Relaxed structures from a DFT study of Mn on Hf's site in HfO2 (P21/c)

They can include metastable forms, forms that only their symmetry keeps from distorting, and reference structures, such as a clean host or a free molecule. Many lattices were held, and may come from another functional.

A supercell with the defect (23 Hf, 1 Mn and 48 O atoms, charge -2, net moment 5 μB), relaxed in r2SCAN:
72
Lattice="5.95 -5.1583 -5.2013 5.95 5.1583 -5.2013 9.3195 0 5.1823" pbc="T T T"
Mn 12.832 0.168 -8.894
O 11.133 1.37 -7.853
O 11.656 -1.399 -7.674
O 8.404 0.832 -6.981
O 13.536 0.856 -6.891
Hf 10.182 -0.204 -6.752
Hf 15.204 -0.218 -6.755
Hf 7.282 -2.822 -6.253
Hf 12.355 2.326 -6.309
Hf 7.256 2.379 -6.277
O 14.079 -1.753 -6.023
O 9 -1.719 -6.044
O 9.001 3.412 -6.033
O 10.802 1.225 -5.296
O 15.886 1.257 -5.316
O 6.166 3.868 -5.159
O 11.303 -1.255 -5.093
O 16.369 -1.252 -5.1
O 6.202 -1.239 -5.097
O 7.995 -3.367 -4.405
O 7.994 1.734 -4.387
O 13.072 1.754 -4.359
Hf 9.686 -2.377 -4.147
Hf 14.816 -2.372 -4.131
Hf 9.726 2.806 -4.12
Hf 14.807 2.799 -4.139
Hf 6.835 0.214 -3.694
Hf 11.919 0.213 -3.692
Hf 17.01 0.219 -3.692
O 18.722 -0.845 -3.458
O 13.65 -0.85 -3.437
O 8.577 -0.822 -3.429
O 8.651 4.285 -3.402
O 10.368 -3.823 -2.72
O 5.27 1.298 -2.728
O 10.357 1.334 -2.711
O 15.431 1.336 -2.724
O 5.806 -1.33 -2.504
O 10.859 -1.323 -2.492
O 15.935 -1.339 -2.505
O 10.925 3.822 -2.494
O 12.659 -4.304 -1.799
O 2.498 0.834 -1.792
O 7.569 0.853 -1.79
O 12.659 0.851 -1.794
Hf 4.218 -0.237 -1.534
Hf 9.292 -0.214 -1.531
Hf 14.381 -0.228 -1.529
Hf 11.498 -2.798 -1.093
Hf 6.391 2.365 -1.092
Hf 11.504 2.371 -1.092
O 8.131 -1.72 -0.826
O 13.199 -1.709 -0.834
O 13.197 3.452 -0.834
O 14.945 -3.842 -0.217
O 4.843 1.24 -0.124
O 9.935 1.248 -0.126
O 15.014 1.236 -0.13
O 5.344 -1.249 0.094
O 10.432 -1.244 0.09
O 12.223 -3.428 0.802
O 7.14 1.723 0.819
O 12.245 1.727 0.798
Hf 13.996 -2.421 1.065
Hf 13.98 2.826 1.058
Hf 5.973 0.208 1.518
Hf 11.096 0.208 1.494
O 12.809 -0.874 1.761
O 7.713 -0.838 1.768
O 9.528 1.312 2.447
O 10.017 -1.333 2.668
Hf 8.455 -0.206 3.678

A supercell with the defect (47 Hf, 1 Mn and 96 O atoms, charge -2, net moment 5 μB), relaxed in r2SCAN:
144
Lattice="-4.2297 10.3166 -5.1886 -4.2297 -10.3166 -5.1886 -6.8102 0 10.3962" pbc="T T T"
Mn -7.53 0.169 -8.866
O -8.708 -1.402 -7.647
O -6.839 -4.308 -6.974
O -6.83 0.855 -6.858
Hf -10.172 -0.203 -6.725
Hf -8.012 -2.797 -6.278
Hf -8.004 2.333 -6.285
O -6.283 -1.752 -5.999
O -6.28 3.44 -6.002
O -4.561 -9 -5.38
O -4.479 -3.904 -5.298
O -9.573 1.242 -5.258
O -4.465 1.257 -5.289
O -4.483 6.39 -5.299
O -9.065 -1.249 -5.064
O -7.272 -3.435 -4.358
O -7.269 6.888 -4.372
O -7.293 1.759 -4.329
Hf -5.506 -7.574 -4.099
Hf -10.632 -2.361 -4.11
Hf -5.551 -2.363 -4.113
Hf -5.553 2.788 -4.114
Hf -5.525 7.981 -4.111
Hf -8.415 -4.955 -3.666
Hf -3.343 -4.94 -3.677
Hf -8.438 0.221 -3.663
Hf -3.344 0.215 -3.677
Hf -8.426 5.379 -3.676
Hf -3.342 5.371 -3.68
O -6.702 -6.027 -3.401
O -11.791 -0.851 -3.401
O -6.712 -0.844 -3.411
O -6.708 4.312 -3.409
O -9.99 -3.832 -2.701
O -4.911 -3.828 -2.703
O -10.004 1.334 -2.679
O -4.922 1.322 -2.703
O -4.911 6.451 -2.716
O -5.002 -8.942 -2.629
O -4.382 -6.474 -2.489
O -9.501 -1.334 -2.474
O -4.42 -1.331 -2.486
O -9.497 3.828 -2.479
O -4.415 3.813 -2.487
O -7.696 -4.319 -1.766
O -2.607 -4.295 -1.779
O -12.785 0.841 -1.77
O -7.711 0.839 -1.755
O -2.624 0.852 -1.787
O -7.699 6.005 -1.771
Hf -5.965 -5.387 -1.52
Hf -11.071 -0.222 -1.497
Hf -5.98 -0.214 -1.512
Hf -5.972 4.942 -1.519
Hf -8.864 -2.804 -1.072
Hf -3.771 -2.791 -1.073
Hf -8.87 2.366 -1.06
Hf -3.764 2.363 -1.073
Hf -8.851 7.527 -1.067
O -7.137 -6.892 -0.809
O -12.219 -1.744 -0.812
O -7.138 -1.74 -0.818
O -2.093 -1.697 -0.811
O -7.14 3.424 -0.816
O -2.075 3.453 -0.809
O -7.141 8.59 -0.804
O -10.41 -3.93 -0.105
O -5.343 -3.908 -0.106
O -10.427 1.242 -0.09
O -5.346 1.251 -0.107
O -10.426 6.411 -0.096
O -5.339 6.405 -0.11
O -9.927 -6.417 0.125
O -4.848 -6.399 0.112
O -9.921 -1.255 0.115
O -4.854 -1.245 0.113
O -9.922 3.913 0.116
O -4.848 3.912 0.114
O -8.126 -8.581 0.829
O -13.218 -3.44 0.826
O -8.131 -3.428 0.829
O -8.132 1.731 0.83
O -3.053 1.734 0.823
O -13.229 1.799 0.821
O -8.127 6.883 0.827
Hf -6.398 -7.521 1.087
Hf -11.499 -2.353 1.104
Hf -6.408 -2.366 1.083
Hf -11.539 2.778 1.083
Hf -6.41 2.793 1.083
Hf -9.295 -4.949 1.533
Hf -9.303 0.208 1.536
Hf -4.2 0.217 1.523
Hf -9.301 5.371 1.535
O -7.562 -5.999 1.78
O -12.568 -0.872 1.816
O -2.501 -0.852 1.778
O -7.56 -0.842 1.777
O -12.641 4.346 1.785
O -7.57 4.308 1.783
O -10.858 -3.831 2.504
O -5.762 -3.826 2.49
O -10.846 1.337 2.509
O -5.774 1.333 2.488
O -10.857 6.503 2.503
O -10.363 -6.49 2.722
O -10.29 -1.335 2.727
O -5.275 -1.335 2.709
O -10.359 3.836 2.729
O -5.272 3.824 2.712
O -10.349 8.994 2.693
O -8.554 -4.302 3.423
O -3.492 0.831 3.427
O -8.546 0.858 3.421
O -8.56 6.004 3.423
Hf -11.93 -5.383 3.698
Hf -6.831 -5.372 3.685
Hf -11.971 -0.214 3.666
Hf -6.833 -0.214 3.678
Hf -11.928 4.941 3.692
Hf -6.843 4.943 3.682
Hf -9.723 -2.787 4.124
Hf -9.727 2.361 4.125
Hf -4.625 2.358 4.116
Hf -9.739 7.546 4.135
Hf -9.723 -7.979 4.161
O -7.985 -6.879 4.361
O -7.989 -1.727 4.385
O -7.995 3.428 4.387
O -6.19 1.246 5.082
O -10.833 9.021 5.249
O -10.794 -6.388 5.313
O -10.797 -1.25 5.316
O -5.694 -1.248 5.301
O -10.784 3.902 5.318
O -8.989 -3.418 6.022
O -8.977 1.719 6.017
Hf -7.265 -2.355 6.282
Hf -7.259 2.79 6.287
Hf -5.057 0.215 6.712
O -8.433 -0.853 6.983
O -8.43 4.295 6.986
O -6.616 1.318 7.663
Hf -7.685 -0.206 8.896

A supercell with the defect (23 Hf, 1 Mn and 48 O atoms, charge -2, net moment 5 μB), relaxed in HSE06:
72
Lattice="5.9533 -5.1465 -5.1997 5.9533 5.1465 -5.1997 9.3196 0 5.1751" pbc="T T T"
Mn 12.84 0.168 -8.889
O 11.144 1.367 -7.852
O 11.646 -1.4 -7.668
O 8.414 0.845 -6.994
O 13.556 0.873 -6.9
Hf 10.182 -0.201 -6.754
Hf 15.21 -0.217 -6.756
Hf 7.286 -2.813 -6.253
Hf 12.362 2.321 -6.308
Hf 7.259 2.374 -6.273
O 8.994 -1.697 -6.03
O 14.073 -1.734 -6.009
O 8.995 3.417 -6.02
O 10.814 1.223 -5.298
O 15.899 1.257 -5.319
O 6.158 3.856 -5.16
O 11.299 -1.254 -5.091
O 16.365 -1.25 -5.102
O 6.197 -1.237 -5.094
O 8.01 -3.369 -4.424
O 8.005 1.715 -4.403
O 13.083 1.738 -4.372
Hf 9.688 -2.369 -4.151
Hf 14.817 -2.366 -4.136
Hf 9.729 2.798 -4.123
Hf 14.809 2.793 -4.143
Hf 6.838 0.214 -3.692
Hf 11.923 0.212 -3.692
Hf 17.014 0.22 -3.695
O 18.717 -0.854 -3.451
O 13.643 -0.862 -3.425
O 8.57 -0.834 -3.416
O 8.648 4.255 -3.386
O 10.377 -3.815 -2.725
O 5.278 1.292 -2.731
O 10.367 1.329 -2.716
O 15.441 1.332 -2.729
O 5.8 -1.324 -2.503
O 10.854 -1.317 -2.492
O 15.93 -1.332 -2.509
O 10.922 3.816 -2.494
O 12.669 -4.28 -1.816
O 2.506 0.846 -1.807
O 7.579 0.866 -1.806
O 12.669 0.861 -1.81
Hf 4.216 -0.237 -1.537
Hf 9.292 -0.213 -1.535
Hf 14.382 -0.227 -1.535
Hf 11.502 -2.791 -1.095
Hf 6.393 2.359 -1.092
Hf 11.507 2.366 -1.095
O 8.122 -1.699 -0.813
O 13.192 -1.691 -0.824
O 13.188 3.458 -0.825
O 14.951 -3.826 -0.231
O 4.85 1.24 -0.128
O 9.943 1.248 -0.133
O 15.023 1.235 -0.137
O 5.335 -1.247 0.094
O 10.426 -1.242 0.087
O 12.233 -3.432 0.784
O 7.148 1.705 0.801
O 12.253 1.711 0.779
Hf 13.995 -2.415 1.057
Hf 13.977 2.819 1.05
Hf 5.974 0.208 1.516
Hf 11.097 0.208 1.49
O 12.802 -0.884 1.767
O 7.705 -0.848 1.778
O 9.535 1.308 2.438
O 10.01 -1.328 2.663
Hf 8.451 -0.205 3.67

A supercell with the defect (23 Hf, 1 Mn and 48 O atoms, charge -2, net moment 5 μB), relaxed in PBEsol:
72
Lattice="5.9388 -5.1564 -5.1834 5.9388 5.1564 -5.1834 9.2859 0 5.1461" pbc="T T T"
Mn 12.817 0.177 -8.866
O 11.102 1.37 -7.823
O 11.641 -1.395 -7.66
O 8.38 0.815 -6.94
O 13.488 0.83 -6.856
Hf 10.166 -0.21 -6.732
Hf 15.173 -0.222 -6.739
Hf 12.318 2.32 -6.294
Hf 7.236 2.374 -6.255
Hf 7.26 -2.826 -6.233
O 14.055 -1.773 -6.03
O 8.987 -1.739 -6.039
O 8.989 3.395 -6.03
O 10.767 1.225 -5.276
O 15.838 1.254 -5.302
O 11.277 -1.251 -5.092
O 6.195 -1.235 -5.09
O 16.331 -1.247 -5.106
O 6.163 3.875 -5.142
O 7.96 -3.353 -4.371
O 7.966 1.753 -4.358
O 13.029 1.771 -4.339
Hf 9.665 -2.371 -4.139
Hf 14.781 -2.366 -4.132
Hf 9.707 2.813 -4.113
Hf 14.771 2.803 -4.138
Hf 6.813 0.221 -3.684
Hf 11.882 0.218 -3.688
Hf 16.959 0.225 -3.693
O 13.622 -0.831 -3.455
O 18.676 -0.831 -3.476
O 8.562 -0.803 -3.44
O 8.634 4.313 -3.42
O 10.332 -3.819 -2.71
O 5.251 1.303 -2.712
O 10.323 1.336 -2.702
O 15.383 1.339 -2.721
O 5.796 -1.332 -2.509
O 10.833 -1.326 -2.505
O 15.896 -1.341 -2.521
O 10.894 3.818 -2.505
O 12.614 -4.321 -1.79
O 2.484 0.817 -1.773
O 7.538 0.833 -1.775
O 12.615 0.834 -1.787
Hf 4.211 -0.242 -1.534
Hf 9.27 -0.22 -1.537
Hf 14.345 -0.232 -1.541
Hf 11.459 -2.802 -1.101
Hf 6.366 2.359 -1.095
Hf 11.465 2.365 -1.1
O 13.167 -1.725 -0.862
O 13.167 3.435 -0.862
O 8.115 -1.739 -0.85
O 14.894 -3.843 -0.226
O 4.821 1.238 -0.12
O 9.9 1.245 -0.129
O 14.962 1.236 -0.139
O 5.334 -1.246 0.078
O 10.405 -1.241 0.068
O 12.177 -3.409 0.799
O 7.106 1.743 0.822
O 12.2 1.743 0.792
Hf 13.959 -2.414 1.042
Hf 13.943 2.833 1.035
Hf 5.945 0.214 1.503
Hf 11.056 0.215 1.473
O 12.776 -0.856 1.72
O 7.694 -0.819 1.733
O 9.491 1.315 2.432
O 9.988 -1.334 2.636
Hf 8.43 -0.209 3.648
